Computed values

* Mg$_{5}$O$_{6}$Zn [P$\bar{3}$m1, #164], neutral oxygen monovacancy (site 1 of 3), 48-atom supercell: HSE06 computed widest gap near the Fermi level 2.161 eV, computed gap between filled and empty levels 2.096 eV
* NbO$_{4}$V [P2/c, #13], substitutional fluorine on the oxygen site (next to 2 Nb and 1 V), 1 of 16 replaced: HSE06 computed widest gap near the Fermi level 1.247 eV, computed gap between filled and empty levels 1.247 eV, net spin moment of the cell 9 μB, largest spin moment on one atom 2.146 μB
* boron nitride [P$\bar{6}$m2, #187], neutral boron monovacancy (site 2 of 2), 48-atom supercell: HSE06 computed widest gap near the Fermi level 2.685 eV, computed gap between filled and empty levels 0.000 eV, net spin moment of the cell 3 μB, largest spin moment on one atom 0.623 μB; vs observed: undoped BN (P-6m2): optical gap 6.04 eV (deep-UV cryogenic micro-photoluminescence of the exciton)
* PRbZn [P$\bar{6}$m2, #187], substitutional germanium on the phosphorus site, 1 of 12 replaced: r2SCAN+D3(BJ) computed widest gap near the Fermi level 0.962 eV, computed gap between filled and empty levels 0.000 eV
* gamma-potassium carbonate, neutral carbon monovacancy, 24-atom supercell: r2SCAN computed widest gap near the Fermi level 2.990 eV, computed gap between filled and empty levels 2.990 eV
* magnesium acetylide [P4$_{2}$/mnm, #136]: DD-r2SCANH computed widest gap near the Fermi level 4.768 eV, computed gap between filled and empty levels 4.768 eV
* IrSiTa [F$\bar{4}$3m, #216], substitutional germanium on the silicon site, 1 of 16 replaced: evGW0@r2SCAN computed widest gap near the Fermi level 1.273 eV, computed gap between filled and empty levels 1.273 eV
* rock-salt scandium nitride [Fm$\bar{3}$m, #225]: r2SCANh computed widest gap near the Fermi level 0.909 eV, computed gap between filled and empty levels 0.909 eV; vs observed: band gap 0.9 eV
* Ba$_{2}$LaO$_{6}$Ru [P$\bar{1}$, #2]: HISS (remark: not the ground state) computed widest gap near the Fermi level 3.192 eV, computed gap between filled and empty levels 3.192 eV
* Cs$_{2}$I$_{4}$Te [I4/mmm, #139], substitutional bismuth on the tellurium site, 1 of 4 replaced: DD-r2SCANH computed widest gap near the Fermi level 3.076 eV, computed gap between filled and empty levels 3.076 eV, net spin moment of the cell 1 μB, largest spin moment on one atom 0.434 μB
* stannite-type CdCu$_{2}$SnTe$_{4}$: HSE12s (remark: doubtful) computed widest gap near the Fermi level 0.883 eV
* akimotoite (MgSiO3) [R-3], Fe substituting for Si, 12.5% Fe: HSE06 (remark: doubtful: the result may owe much to the strain of another method's geometry) computed widest gap near the Fermi level 3.402 eV, computed gap between filled and empty levels 3.402 eV; vs observed: undoped MgSiO3 (enstatite, Pbca): band gap 8.8 eV (300 K, normal-incidence specular reflectance)
* GdTe$_{6}$Tl$_{9}$ [I4/m, #87], substitutional mercury on the thallium site (9-fold site), 1 of 18 replaced: HSE06+SOC computed widest gap near the Fermi level 0.397 eV, net spin moment of the cell 12.98 μB, largest spin moment on one atom 6.851 μB, largest orbital moment on one atom, in size 0.013 μB
* Cd$_{2}$MgO$_{3}$ [Cmc2$_{1}$, #36]: r2SCAN50 computed widest gap near the Fermi level 5.341 eV, computed gap between filled and empty levels 5.341 eV
* rubidium tin trichloride [R$\bar{3}$, #148], neutral tin on the chlorine site, 30-atom supercell: HSE06 computed widest gap near the Fermi level 1.829 eV, computed gap between filled and empty levels 1.074 eV, net spin moment of the cell 1 μB, largest spin moment on one atom 0.321 μB
* F$_{4}$Fr$_{2}$Zn [I4/mmm, #139], substitutional chlorine on the fluorine site (next to 1 Zn), 1 of 20 replaced: r2SCAN+D3(BJ) computed widest gap near the Fermi level 4.866 eV, computed gap between filled and empty levels 4.866 eV